DFT results

We ran PBE on Li2Ir in #191 and found that its mass density is 8.51 g/cm3, its energy relative to competing phases is -38 meV per atom, its cohesive energy is 3.72 eV/atom and its N(EF) is 0.21 per eV per atom.
When ZnTe:Li (N_Li = 10^20.2 cm⁻³, T_growth = 1000 °C, anion share = 1) is calculated with VASP (PBEsol), the log10 of the p-type carrier density in 1/cm³ is 20.14, the log10 of the compensating charge density in cm⁻³ is 18.57, the log₁₀(solubility/cm⁻³) is 21.12 and the solute supersaturation Δμ is -0.225 eV.
When Sr5Al9 in #166 is calculated with r²SCAN, the total magnetic moment per atom is 0.0 Bohr magnetons per atom.
When the Si(110) substrate coated successively with 2-plane GaP, H and Al is calculated with our DFT code (LDA), the n-type Schottky barrier height is 0.438 eV, the base-10 logarithm of the density of mid-gap states is 13.29 per eV and cm² and the work of separation is 0.477 J m⁻².
We ran r2SCAN+rVV10 on ThAu2 in #191 and found that its atomic volume is 22 A^3/atom. In the lab, it shows a volume of 22.25 Å³/atom (diffraction).
When the (111) surface of Lu5Ir2 in C2/c is calculated with r²SCAN, the E_surf is 1.2 J m⁻².
We ran VASP (PBEsol) on the compound NbRu (B2) with ruthenium richness equal to 0 and found that its mean surface energy is 2.10 J m⁻², its spread of the work function Φ is 393 meV and its mean surface stress ⟨f⟩ is 3.52 N/m.
We ran r²SCAN on Li7Sr2CuN4 in #44 and found that its atomic volume is 14 A^3/atom.
When LaYCu4H in P-6m2 is calculated with r²SCAN, the atomic volume is 17 A^3/atom.
When the (102) surface of Mg2PdAg in P4/mmm is calculated with r2SCAN+rVV10, the E_surf is 1.2 J m⁻².
When Si: silicon with 2 O and 1 H added, in charge state −1, structure c03d08 is calculated with r²SCAN, the energy relative to the starting structure is -0.85 eV.
We ran PBE on RaIr2 in #227 and found that its theoretical bandgap energy is 0.0 eV.
We ran r²SCAN on La2O2(CN2) in #69 and found that its atomic volume is 16 A^3/atom.
We ran our DFT code (PBEsol) on GaAs: GaAs with 1 B and 2 H added, and 1 Ga removed, in charge state −2, structure dc8f55 and found that its energy relative to the starting structure is -0.11 eV.
We ran our DFT code (PBE) on the Pt-terminated Pt/Ni bilayer supported on Rh(111) at T = 150 °C and found that its lowest energy of exchange with the subsurface layer is 0.51 eV, its ν(M–CO) of atop CO is 459 cm^-1, its desorption temperature is 291 K and its CO surface coverage is 0.17 ML.
We ran r²SCAN on the (001) surface of Ta2SiAs2 in I-4m2 (remark: on (001), nearest to As and Ta) and found that its r2SCAN E_act for surface dissociation of H2 (gas-phase initial state) is 0.76 eV, its transition-state energy ETS for dissociative adsorption of H2 (r²SCAN) is 0.76 eV and its r2SCAN dissociative adsorption energy of H2 (adjacent fragments) is -0.09 eV.
We ran r²SCAN on a (1 0 1)-oriented Y2Ir2Cd surface in #71 and found that its E_surf is 1.4 J m⁻².
We ran r²SCAN on TbRh2Si2 in I4/mmm and found that its formation energy from the elements is -1.2 eV/atom.
We ran r²SCAN on the (010) surface of La2CuSi2 in Cmcm and found that its E_surf is 0.6 J m⁻².
We ran PBE on SrOsSi in #129 and found that its total magnetic moment per atom is 0.0 Bohr magnetons per atom.
When hcp Ag in P63/mmc is calculated with r²SCAN, the atomic volume is 17 A^3/atom. In the lab, it shows a volume of 17.81 Å³/atom (diffraction).
When NpO3F in #71 is calculated with r2SCAN+rVV10, the mass density is 6.97 g/cm3, the energy relative to competing phases is 78 meV per atom and the cohesive energy is 5.60 eV/atom.
We ran PBE on Y2Co in I4/mcm and found that its atomic volume is 23 A^3/atom.
We ran r²SCAN on rocksaline MgWN2 and found that its total magnetic moment per atom is 0.0 Bohr magnetons per atom.